Calculated properties

Within DFT-LDA, ordered Sn0.125Ge0.875 (Pmm2) is found to have a formation energy of 0.0 eV per atom.
Within PET-MAD-S 1.6 (machine-learned potential), C3 Ta2 Zr1 (C2/c) is found to have an energy relative to the Immm order of 1.190 meV/atom.
Within DFT (r2SCAN), C1 O6 Si2 (C2) is found to have a computed smallest direct gap of 7.367 eV.
Au2Sn (P63/mmc) was studied in PET-OMAD-S (machine-learned potential), where its volume equals 20 Å³ per atom.
Cd3 O8 Sn3 Zn2 (P4mm) was studied in vdW-DF-cx, where its volume equals 15 Å³ per atom.
A sheet of Ni2AsI was studied in PW91, where its density of states within about 0.2 eV of the Fermi level equals 1.430 states/eV per atom, its spin polarisation near the Fermi level equals -9.35 % and its largest spin moment on one atom equals 0.322 μB.
Within HSE03, GeSi3O8 (P2/m) (-1% biaxial strain in the (010) plane) is found to have a computed band gap of 5.8 eV.
Within PBE+D3(BJ), Re1 S3 Te1 Ti1 (P3m1) is found to have a density of 6.447 g/cm³, a mean distance to the nearest neighbour of 2.456 Å, a lattice constant a of 3.342 Å, a lattice constant c of 12.19 Å and a mean distance from the Ti site to its 6 nearest neighbours of 2.577 Å.
Mo7 Rh1 (Amm2) was studied in MACE-MPA-0 (machine-learned potential), where its formation energy equals 0.2 eV per atom.
Within DFT (PBEsol), Hf2 O8 Ti1 V1 (Cm) (-2.25% uniaxial strain along [001], other dimensions held) (remark: doubtful) is found to have an electron effective mass of 3.86 electron masses.
Cu2 Ta1 Zr1 (P4mm) (at 4 GPa) was studied in DFT (PBEsol), where its change in volume equals -2.300 %.
Within PBE+U, Al2 Eu3 Ni6 (Im-3m) is found to have a largest spin moment on one atom of 6.740 μB.
Within DFT-LDA, Bi1 Fe2 O6 Sc1 (R3) (-3% biaxial strain in the (0001) plane) is found to have a lattice constant a of 5.075 Å, a lattice constant c of 13.91 Å, a density of 7.410 g/cm³, a mean distance to the nearest neighbour of 1.947 Å, a shortest distance from Bi to its first shell of neighbours of 2.290 Å and a longest distance from Bi to its first shell of neighbours of 2.394 Å.
Within DFT (PBE), Hf1 O4 Sn1 (P-4m2) (remark: without LO-TO splitting) is found to have a highest zone-center phonon of 669 cm⁻¹.
Within PBE0, Al1 Bi1 In4 P4 (Cm) is found to have a computed smallest direct gap of 0.575 eV.
Co1 Ru1 (Pm-3m) was studied in DFT (PBE) (remark: without LO-TO splitting), where its highest zone-center phonon equals 208 cm⁻¹.
Within PBE0, Sr2InVO6 (Fm-3m) (+2.25% shear strain between [110] and [001]) is found to have a computed band gap of 3.8 eV.
Within DFT-LDA, Ge1 Nb6 Pb1 (P-6m2) is found to have a density of states within about 0.2 eV of the Fermi level of 1.099 states/eV per atom.
Within DFT (PBEsol), TaWMoP3 (P3m1) is found to have a volume of 15 Å³ per atom.
Within MACE-MPA-0 (machine-learned potential), CsCl-type AgLi is found to have a volume of 16 Å³ per atom. As measured, it has a volume of 15.90 Å³/atom (diffraction).
Within SevenNet-0 (machine-learned potential), Ca2 Cl2 O2 Pd1 (I4/mmm) is found to have a shear modulus (Hill average) of 16.18 GPa, a Young's modulus (Hill average) of 44.84 GPa, an elastic constant C11 of 139.3 GPa, an elastic constant C12 of 69.53 GPa, an elastic constant C13 of 37.84 GPa and an elastic constant C33 of 69.81 GPa.
Mo1 Se3 Te1 W1 (P3m1) (-3% uniaxial strain along [1-100]) was studied in HSE06@PBE, where its computed smallest direct gap equals 1.690 eV.
Within DFT (PBE), alumina (R3m) (-3% biaxial strain in the (0001) plane, other dimensions held) is found to have a lowest optical phonon at the zone centre (negative if imaginary) of 223.2 cm⁻¹.
Within DFT (PBEsol), gallium niobate (Cmmm) (at 15 GPa) is found to have a lattice constant a of 6.353 Å, a lattice constant b of 6.464 Å, a lattice constant c of 2.982 Å, a density of 6.146 g/cm³, a mean distance to the nearest neighbour of 1.941 Å and a mean distance from the Ga site to its 6 nearest neighbours of 1.947 Å.